Simulation summary

We ran RPBE on NiCoMoTi (F-43m) (on the lattice of TiMoCoAl) and found that its net moment is 0.1 μB per atom.
When AlCoAgF6 (P321) is calculated with PBE+U, the net moment is 0.3 μB per atom.
We ran r2SCAN on magnetite (Fe3O4) (remark: not the ground state) and found that its net moment is 2.0 μB per atom. As measured, it has a saturation moment per atom of 0.57 μB (inverse spinel).
We ran LDA on CoCu (P-6m2) and found that its net moment is 0.7 μB per atom.
We ran r2SCAN on MoVS4 (P-6m2) and found that its net moment is 0.2 μB per atom.
We ran PBEsol on GdRh3B (Pm-3m) and found that its net moment is 1.4 μB per atom. Measurements on GdRh3B (Pm-3m) find a saturation moment per atom of 1.384 μB (cubic perovskite, powder, in a saturating field, SQUID magnetometry).
We ran PBE on VTiW2O8 (Immm) (remark: not the ground state) and found that its net moment is 0.2 μB per atom.
When NiPt2VSi2 (Pmc21) is calculated with revTPSS, the net moment is 0.3 μB per atom.
When MnCdO2 (R-3m) (at 10 GPa) is calculated with LDA, the net moment is 1.2 μB per atom.
We ran LDA on IrCo2NiAl4 (Pmm2) and found that its net moment is 0.0 μB per atom.
We ran r2SCAN on LiNiTaO4 (C2) and found that its net moment is 0.1 μB per atom.
We ran r2SCAN on CrNbN2 (P3m1) and found that its net moment is 0.4 μB per atom.
When Li4MnCo3O8 (R-3m) is calculated with r2SCAN, the net moment is 0.9 μB per atom.
When CuNi2Co2 (R-3m) is calculated with PBE, the net moment is 0.9 μB per atom.
We ran r2SCAN on GaTlCo4Fe2 (R-3m) and found that its net moment is 1.4 μB per atom.
When a sheet of CrTe2 is calculated with PBE, the net moment is 0.8 μB per atom.